Calculated properties

[HSE06@PBE] monoclinic KSbSe2 in #13, -4.5% biaxial strain in the (100) plane, other dimensions held: calculated lowest direct bandgap = 1.615 eV
[B3LYP] NaCl-type silver(I) chloride, +2.4% biaxial strain in the (111) plane: calculated lowest direct bandgap = 4.801 eV [experimental value: unstrained AgCl (Fm-3m): smallest direct gap 5.1 eV (roughly, at an unstated temperature, from the absorption edge)]
[HSE06 hybrid DFT] GaAl3N4 in P3m1: calculated lowest direct bandgap = 4.705 eV [experimental value: GaAl3N4 (alloy, P63mc): band gap 5.2 eV (film, doped, 295 K, photoluminescence)]
[GW (G0W0 from PBE)] tetragonal hafnium dioxide, -3% biaxial strain in the (110) plane, other dimensions held: calculated lowest direct bandgap = 6.213 eV [experimental value: unstrained HfO2 (phase not stated): smallest direct gap 5.9 eV]
[PBE0] trigonal In4GaAlN6 in #156: calculated lowest direct bandgap = 1.790 eV
[r2SCAN meta-GGA] monoclinic Mg2Cd2ZnHgTe6 in #5, +1% biaxial strain in the (100) plane, other dimensions held: calculated lowest direct bandgap = 1.284 eV
[DFT (PBEsol)] PbSnMgS3 in I4mm: calculated lowest direct bandgap = 0.482 eV
[PBEsol0] monoclinic SnGe3S2Se2 in #6, -2.4% uniaxial strain along [010]: calculated lowest direct bandgap = 2.312 eV
[r2SCAN+D3(BJ)] c-boron nitride: calculated lowest direct bandgap = 9.622 eV [experimental value: BN (hexagonal (layered), P63/mmc): smallest direct gap 6.42 eV (film, 300 K, photocurrent excitation spectroscopy)]
[DFT (PBE)] Pb5Sn5S6Te4 in Cm, +2.4% biaxial strain in the (100) plane, other dimensions held: calculated lowest direct bandgap = 0.280 eV
[RPBE] Sr2HfSnO6 in I4/m: calculated lowest direct bandgap = 4.399 eV
[DFT-LDA] tetragonal Ca2BiTaO6 in #87, at 10 GPa: calculated lowest direct bandgap = 2.308 eV
[HSE06@PBE] TaNbSe5 in Cm, +1.5% uniaxial strain along [001]: calculated lowest direct bandgap = 1.331 eV
[DFT-LDA] beta-gallium(II) sulfide, on the lattice of GaSe: calculated lowest direct bandgap = 0.644 eV [experimental value: unstrained GaS (P63/mmc): smallest direct gap 2.8 eV (298 K, approximate one-photon absorption edge)]
[PBE0@PBE] Cd2Zn2S3Se in P3m1, -1.5% biaxial strain in the (0001) plane: calculated lowest direct bandgap = 2.904 eV
[HSE06@PBE] LiBS2 in R3m: calculated lowest direct bandgap = 2.178 eV
[HSE06 hybrid DFT] orthorhombic Ba3ZrTi2O9 in #25, -2% uniaxial strain along [001]: calculated lowest direct bandgap = 3.925 eV
[PBE0@PBE] anti-K2NiF4-type Ca4Bi2O, +3% uniaxial strain along [001], other dimensions held: calculated lowest direct bandgap = 2.623 eV
[HSE06@PBE] rhombohedral Ca4PdO6 in #167, -1.2% biaxial strain in the (0001) plane: calculated lowest direct bandgap = 3.575 eV
[PBE0@PBE] orthorhombic K2NaGaAs2 in #72, -3% biaxial strain in the (001) plane, other dimensions held: calculated lowest direct bandgap = 2.562 eV
[DFT-LDA] InGa2N3 in I-4m2, +1% uniaxial strain along [001]: calculated lowest direct bandgap = 0.669 eV
[DFT (PBEsol)] tetragonal ordered Sc0.5Al0.5N in #141: calculated lowest direct bandgap = 0.951 eV
[DFT (PBE)] tetragonal Hf3SnO8 in #121: calculated lowest direct bandgap = 3.739 eV
[revTPSS] monoclinic Mg3Sc2N4 in #15, on the lattice of Mg3Al2N4: calculated lowest direct bandgap = 2.530 eV
[GW (G0W0 from PBE)] GeSiN2O in P21: calculated lowest direct bandgap = 5.739 eV
[mBJ] wurtzite indium(III) antimonide in #186 (remark: doubtful: the gap is so narrow that the bands may be crossed or inverted): calculated lowest direct bandgap = 0.105 eV [experimental value: InSb (sphalerite, F-43m): band gap 0.17 eV (300 K, direct)]
[r2SCAN meta-GGA] trigonal ordered Mg0.5Cd0.5S in #156: calculated lowest direct bandgap = 2.475 eV
[HSE06@PBE] tetragonal Sn2ZrHfO6 in #123: calculated lowest direct bandgap = 2.773 eV
[HSE06@PBE] body-centered tetragonal zinc(II) oxide, +1% biaxial strain in the (001) plane: calculated lowest direct bandgap = 2.527 eV [experimental value: unstrained ZnO (P63mc): band gap 3.3 eV (298 K)]
[HSE06@PBE] Cd4SeTe3 in Pmm2: calculated lowest direct bandgap = 1.177 eV
[HSE06 hybrid DFT] WMoS4, sheet: calculated lowest direct bandgap = 2.264 eV
[GW (G0W0 from PBEsol)] trigonal ordered CdS0.5Se0.5 in #156, at 0.5 GPa: calculated lowest direct bandgap = 1.405 eV